DFT results

MnS2 [R-3m], +1.2% (0001) biaxial strain by HSE06 → largest on-site spin moment 3.439 μB [measured: unstrained MnS2 (Pa-3): ordered moment = 5 μB (for Mn, 4.2 K)]
MoAs2 [C2/m], +3% uniaxial strain parallel to [001] by MACE-MPA-0 (machine-learned potential) → V/N 17.4 Å³/atom [measured: unstrained MoAs2 (C2): volume = 16.77 Å³/atom (diffraction)]
Y2Au2Zn [Cmmm] by PBEsol → θD^el 159.1 K
KRbCl2F2 [Cmcm] by SevenNet-l3i5 (machine-learned potential) → transverse sound velocity vt of the polycrystalline aggregate 1.518 km/s, θD^el 173.4 K
ordered Sr0.5Ca0.5O2 [C2], -1.5% (001) biaxial strain by PBEsol → strain energy per atom 3.175 meV atom⁻¹, half-trace of the in-plane stress tensor (compression negative) -2.261 GPa
KNbCl6 [R-3], under an applied pressure of 8 GPa by PBEsol → lowest zone-center optical phonon frequency (negative if imaginary) 103.6 cm⁻¹, average electronic part of the relative permittivity 5.442, orientationally averaged refractive index in the long-wavelength limit 2.333, birefringence Δn (ne − no) 0.000
GaAl3Sb3As [Pmm2], +1.5% biaxial strain in the (100) plane by PBEsol → lowest zone-center optical phonon frequency (negative if imaginary) 58.41 cm⁻¹
K2CuIrH6 [P-3m1], +1% biaxial strain in (0001), no Poisson relaxation by PBEsol+SOC → strain energy per atom 0.446 meV atom⁻¹, half-trace of the in-plane stress tensor (compression negative) 0.513 GPa
ScInAlN3 [P3m1], -0.75% uniaxial strain parallel to [1-100] by TPSS → V/N 10.9 Å³/atom
Mg2ScPd2 [C2/m], uniaxial ε_[001] = +1.6%, ε⊥ = 0 by HSE06 → computed energy gap 0.00 eV
BiNbO4 [I41/a] by MACE-MPA-0 (machine-learned potential) → formation energy per atom -2.23 eV per atom
VAl [Pmma] by r2SCAN-L → computed energy gap 0.00 eV